With WC, we obtain for A15 Ta3Sn an average DOS within approximately ±0.2 eV of the Fermi level of 1.127 states/eV per atom.
Calculations on monoclinic ordered W0.25Mo0.75Si2 (#12) ((001) plane strained biaxially by +1.6%, remaining dimensions unchanged) with DFT (PBEsol) yield an average DOS within approximately ±0.4 eV of the Fermi level of 0.139 states/eV per atom, an elastic strain energy of 11.46 meV/atom and a mean in-plane stress (negative in compression) of 8.455 GPa.
With DFT (PBEsol), we obtain for orthorhombic LiCuAsCl (#59) an average DOS within approximately ±0.2 eV of the Fermi level of 0.218 states/eV per atom.
With DFT (PBEsol), we obtain for hcp Ca (P63/mmc) (started as Cmcm) a cell volume per atom of 41 A^3/atom. Measurements on Ca (Fm-3m) find a volume of 43.63 Å³/atom (299 K, diffraction).
With optB88-vdW, we obtain for CuAuZn2Ge2 (R3m) (-3% uniaxial strain along [0001], other dimensions held) an average DOS within approximately ±0.2 eV of the Fermi level of 0.294 states/eV per atom.
Calculations on rhombohedral Mo3C2P (#155) with PET-OMat-S (machine-learned potential) (remark: without LO-TO splitting) yield a highest-frequency Γ mode without LO–TO splitting of 494 cm^-1.
With HSEsol, we obtain for monoclinic Pb3Zr2TiO9 (#6) ((001)-plane biaxial strain: -2%) a computed min. direct gap of 4.058 eV.
Calculations on tetragonal GeSb2Se4 (#119) (at 2 GPa) with DFT-LDA yield a volumetric change of -3.016 %.